Computed values

Sn3PO4F3 (space group #146) (+0.5% isotropic strain within the (0001) plane) was studied in PET-OMat-S (machine-learned potential), where its mean atomic volume equals 19.0 Å^3/atom. When unstrained Sn3PO4F3 (R3) is measured, the volume is 17.34 Å³/atom (diffraction).
HfO2 (space group #137) was studied in HSE06@PBE, where its computed Eg equals 6.41 eV. When HfO2 (phase not stated) is measured, the band gap is 5.8 eV (approximate value).
Within DFT-r2SCAN, Mo2SiGe3 (space group #6) is found to have a formation energy from the elements of -0.21 eV atom⁻¹.
Within r2SCAN+rVV10, WO2 (space group #194) is found to have a bulk modulus K of 120 GPa.
Within DFT-PBE, Y2Cr17C3 (space group #166) is found to have a net magnetic moment μ of 0.00 μ_B/atom.
Within DFT-PBEsol, 6H-SiC (space group P63mc) is found to have a formation energy from the elements of -0.28 eV atom⁻¹. Experiment gives it a formation enthalpy of -65.2 kJ/mol (6H, 298 K).
Li6CdCl8 (space group #225) was studied in RPBE, where its bulk modulus K equals 20 GPa.
ZnHgSSe (space group #25) (-3% isotropic strain within the (001) plane) was studied in DFT-PBEsol, where its energy difference ΔE with respect to the unstrained lattice equals 8.544 meV per atom and its mean in-plane normal stress in the tension-positive convention equals -1.917 GPa.
Within DFT-PBEsol, MnCoS (space group #216) is found to have a net magnetic moment μ of 1.33 μ_B/atom.
Within r2SCAN+D3(BJ), SbB3N4 (space group #44) is found to have a mean atomic volume of 13.1 Å^3/atom.
Within PET-OMat-S (machine-learned potential), InGaAl4Sb6 (space group #156) is found to have a mean atomic volume of 31.2 Å^3/atom.
Within PBE+D3(BJ), NbWS4 (space group Cm) (+0.8% uniaxial strain along [001]) is found to have a longest W–neighbour distance in the first coordination sphere of 2.420 Å and an average transverse strain of -0.139 %.
Within DFT-PBEsol, KFeSe2 (space group #15) is found to have a formation energy from the elements of -0.70 eV atom⁻¹.
MgSn3O4 (space group #99) was studied in SevenNet-l3i5 (machine-learned potential) (remark: doubtful: it includes the strain energy of another functional's geometry), where its formation energy from the elements equals -1.51 eV atom⁻¹.
Within DFT-PBEsol, ZnIrP2 (space group R3m) is found to have a mass per unit volume of 7.140 g/cm³, an average nearest-neighbor distance of 2.270 Å, a cell length a of 3.759 Å, a cell length c of 18.22 Å and a mean bond length between the Ir site and its 4 nearest neighbours of 2.256 Å.
Within DFT-PBE, HfNbCN (space group #160) is found to have a mean atomic volume of 11.6 Å^3/atom.
H4MnO2Br2 (space group #12) (ε_[010] = +1%, uniaxial) was studied in DFT-PBEsol (remark: not the ground state; doubtful), where its orientationally averaged effective hole mass (harmonic average) equals 1.654 m_e.
Ta4N5 (space group I4/m) was studied in DFT-r2SCAN, where its D(E) averaged from about 0.2 eV below to about 0.2 eV above EF equals 0.158 states/eV per atom.
Within DFT-PBEsol, RuPt2Ni (space group #123) (uniaxial [110] strain of -3.6%, laterally clamped) is found to have a frequency of the lowest Γ-point optical mode (negative values denote imaginary frequencies) of 118.3 1/cm.
Within DFT-PBEsol, TaWTi2Si4 (space group #25) is found to have a D(E) averaged from about 0.2 eV below to about 0.2 eV above EF of 0.447 states/eV per atom.
MgZnSSe (space group P3m1) was studied in DFT-HSE06, where its computed smallest direct gap equals 2.873 eV.
Ru5Rh (space group P-3m1) (-1.2% biaxial strain in the (0001) plane) was studied in AM05, where its mean atomic volume equals 13.2 Å^3/atom.
In4Te2SeS (space group #42) (-1% isotropic strain within the (010) plane) was studied in DFT-PBEsol, where its longest Se–neighbour distance in the first coordination sphere equals 2.633 Å and its perpendicular strain ε⊥ along the (010) normal equals 0.678 %.
Within PET-MAD-S 1.6 (machine-learned potential), Ga3PAsSb (space group #44) is found to have a GH of 39.84 GPa, an E_VRH of 98.43 GPa, a ν (Hill average) of 0.235, an empirical-model Hv of 6.015 GPa, a vL (polycrystal) of 4.761 km s⁻¹ and a S-wave velocity of the polycrystalline material of 2.801 km s⁻¹.